DFT results

crystal & space group & system & lab value & theory & remark & result \\
\hline
Y3Sc2GaN6 & Cmmm, orthorhombic & - & - & SG4 & - & calculated lowest direct bandgap 0.429 eV \\
2H-tungsten diselenide & - & sheared by +6.75% between the [1-100] and [11-20] axes & - & HSE06+D3 & - & lowest optical phonon frequency at Γ (imaginary shown as negative) 19.97 cm^-1 \\
HfZrCl4 & Pm & - & - & BEEF-vdW & - & volume per atom 23 Å3/atom \\
Sr6ZrO8 & Fm-3m & at 2 GPa & - & PBEsol & - & calculated electronic band gap 3.8 eV \\
PbSi8C & R3m, rhombohedral & - & - & BEEF-vdW & - & enthalpy of formation 0.4 eV/atom \\
IrRhZnGa & F-43m, cubic & - & - & r2SCAN & - & density of states N(E) averaged over approximately EF ± 0.2 eV 0.237 states/eV per atom; average electron speed at the Fermi level 9.472 10⁵ m/s; direction-averaged Drude plasma frequency 6.497 eV; orientation-averaged ρλ product 11.35 10⁻¹⁶ Ω m² \\
ScRh3B2 & P6/mmm, hexagonal & lattice parameters set to YRh3B2 values & - & PBEsol & doubtful & lowest optical phonon frequency at Γ (imaginary shown as negative) 25.12 cm^-1 \\
In2Ga3NAs4 & R3m, rhombohedral & - & - & r2SCANh & - & calculated electronic band gap 0.0 eV \\
RuPt5 & Cmmm, orthorhombic & - & - & r2SCAN & - & calculated electronic band gap 0.0 eV \\
Ti4GeC2Sb & P-6m2 & - & - & PET-OMAD-S (machine-learned potential) & - & elastic stiffness constant C44 109.7 GPa; Hill-averaged Poisson ratio 0.244; longitudinal wave velocity of the polycrystalline aggregate 6.607 km/s; isotropic aggregate VS 3.844 km/s; θD from the mean sound velocity 530.0 K \\
MnP-type palladium monosilicide & - & -3.6% biaxial strain in (100), no Poisson relaxation & unstrained PdSi (B31, Pnma): band gap 0 eV (a metal, no gap) & LAK & - & calculated electronic band gap 0.0 eV \\
Zr2N2O & I4/mmm & - & - & TM & doubtful & electron effective mass m* 0.35 mₑ \\
Cu2PS4 & I-42m, tetragonal & (001)-plane biaxial strain: +2.4% & - & PBEsol & - & volume per atom 19 Å3/atom \\
AuSnSb & P2_13, cubic & - & - & PBEsol & - & bulk modulus B 83 GPa \\
VReS3Te & P3m1, trigonal & - & - & rMS-RPBEl & - & density of states N(E) averaged over approximately EF ± 0.2 eV 0.771 states/eV per atom \\
open-framework silicon (Si24) & - & (010)-plane biaxial strain: +1% & unstrained Si (Fd-3m): volume 20.02 Å³/atom (298 K, diffraction) & EDIP (force field) & - & volume per atom 23 Å3/atom \\
TaTi3C2 & Pm & on the lattice of HfTi3C2 & - & N12 & - & density of states N(E) averaged over approximately EF ± 0.2 eV 0.746 states/eV per atom \\
Pd2B & C2/m, monoclinic & - & - & WC & doubtful: it includes the strain energy of another functional's geometry & enthalpy of formation -0.2 eV/atom \\
WTi2SiC4 & P3m1, trigonal & - & - & LDA & - & density of states N(E) averaged over approximately EF ± 0.2 eV 0.332 states/eV per atom \\
AsRhF6 & R-3, rhombohedral & - & - & SevenNet-0 (machine-learned potential) & - & volume per atom 14 Å3/atom \\
ScNbO4 (scandium niobate) & Cmc2_1, orthorhombic & (001)-plane biaxial strain: +1.6% & - & PET-MAD-S 1.6 (machine-learned potential) & - & lowest optical phonon frequency at Γ (imaginary shown as negative) -47.37 cm^-1 \\
Mg2Hg2ZnSe5 & R3m, rhombohedral & - & - & BLYP+D3 & - & enthalpy of formation -0.9 eV/atom \\
GeSi4C5 & P3m1 & - & - & HSE06 & - & calculated lowest direct bandgap 3.863 eV \\
RuPb2 & I4/mcm, tetragonal & - & - & PBEsol & - & elastic stiffness constant C33 156.7 GPa; elastic stiffness constant C44 43.80 GPa; frequency of the highest optical mode at Γ in the computed cell 180.6 cm^-1; Hill-averaged Poisson ratio 0.309; longitudinal wave velocity of the polycrystalline aggregate 3.556 km/s; isotropic aggregate VS 1.869 km/s \\